{"formula": "VS", "sg": "R-3m, #166", "xc": "DFT-PBE", "remark": "doubtful", "DOS within ~0.4 eV of E_F [states/eV per atom]": 0.561}
{"formula": "T′-Nd₂CuO₄", "sg": "I4/mmm, #139", "experimental value": "volume = 13.53 Å³/atom (diffraction)", "xc": "DFT-PBE", "volume [Å³/atom]": 13.4}